Simulation summary

* rock-salt MnO [Fm-3m, no. 225], transition: Néel: r²SCAN+U fit to orders, mean field mean-field Néel temperature T_N from energy mapping 147 K
* rock-salt CsH [Fm-3m]: GW (G₀W₀@HSE06) computed bandgap 4.9 eV; vs experiment: band gap 4.4 eV (at zero pressure)
* tetragonal La2Pt2CdH5 (lanthanum platinum cadmium hydride) [P4/mbm, no. 127]: r²SCAN+D4 signed distance to the hull of all other phases (positive above) 111 meV/atom
* KOH·4H2O [Amm2], no spin: r²SCAN+rVV10 formation energy per atom -1.2 eV/atom
* monoclinic Nb4O5I10 [P2, no. 3]: HSE06+D3 formation energy per atom -1.2 eV/atom
* cubic intermetallic GdPtSn [F-43m, no. 216]: DFT (r2SCAN) B_0 99 GPa
* cubic Ta7Ge (tantalum germanide) [Im-3m, no. 229]: DFT (PBE) net magnetization 0.0 μ_B/atom
* triclinic Li4Cr2H13 (lithium chromium hydride) [P1, no. 1]: DFT (r2SCAN) average volume per atom 8 Å^3/atom
* tetragonal CsFeO2 (cesium iron oxide) [I-42d, no. 122]: r²SCAN+rVV10 average volume per atom 18 Å^3/atom
* tetragonal BaHI [P4/nmm, no. 129]: DFT (PBE) average volume per atom 30 Å^3/atom; vs experiment: volume 30.56 Å³/atom (diffraction)
* rhombohedral CsCdScS3 (cesium cadmium scandium sulfide) [R3m, no. 160]: hybrid DFT (HSE06) computed min. direct gap 3.22 eV
* rhombohedral K4ZnP2 (potassium zinc phosphide) [R-3m, no. 166]: hybrid DFT (HSE06) computed min. direct gap 1.76 eV
* triclinic KBS2O8 [P1, no. 1]: hybrid DFT (HSE06) computed min. direct gap 8.46 eV
* rhombohedral Li4SrP2 (lithium strontium phosphide) [R-3m, no. 166]: LAK formation energy per atom -0.9 eV/atom
* Li3Be2F7 [R-3]: DFT (r2SCAN) net magnetization 0.0 μ_B/atom
* hexagonal RbLuSe2 (rubidium lutetium selenide) [P63/mmc, no. 194]: hybrid DFT (HSE06) computed bandgap 2.8 eV